Computed values

| crystal | space group | system | theory | atomic volume [A^3/atom] | experimental value |
|---|---|---|---|---|---|
| TaMoSi2C4 | P3m1 | - | SevenNet-0 (machine-learned potential) | 12.0 | - |
| tetragonal UPSe | P4/nmm, #129 | +0.8% uniaxial deformation along [001] | MACE-MPA-0 (machine-learned potential) | 20.3 | unstrained UPSe (P4/nmm): volume = 21.30 Å³/atom (diffraction) |
| hexagonal Hf$_5$Ge$_3$ | P6$_3$/mcm, #193 | - | DFT-r2SCAN | 18.9 | - |
| rhombohedral Ac$_2$SH$_4$ | R$\bar{3}$m, #166 | - | DFT-HSE06 | 16.4 | - |
| orthorhombic ScAgSe$_2$ | P2$_1$2$_1$2$_1$, #19 | - | DFT-PBEsol | 21.3 | - |
| monoclinic C$_{14}$H$_{20}$CuF$_{12}$N$_2$O$_2$ | P2/c, #13 | - | r²SCAN+D3(BJ)-ATM | 9.7 | volume = 10.31 Å³/atom (295 K, diffraction) |
| tetragonal CdHgO$_2$ | P4/nmm, #129 | - | SOGGA | 13.5 | CdHgO2 (C2/m): volume = 15.04 Å³/atom (diffraction) |
| A15 V$_3$Au | - | - | DFT-HSE06 | 14.0 | V3Au (Pm-3m): volume = 15.57 Å³/atom (diffraction) |
| tetragonal AgLiWO$_4$ | I$\bar{4}$, #82 | - | WC | 15.9 | - |
| monoclinic H$_3$PO$_4$ | Cm, #8 | under an applied pressure of 1 GPa | r²SCAN+D4 | 8.4 | H3PO4 (P212121) at ambient pressure: volume = 8.61 Å³/atom (295 K, diffraction) |
| rhombohedral PdAu$_2$In$_4$ | R$\bar{3}$m, #166 | - | DFT-r2SCAN | 22.3 | - |
| rhombohedral TlGaSeTe | R3m, #160 | - | r²SCAN+D3(BJ) | 30.5 | - |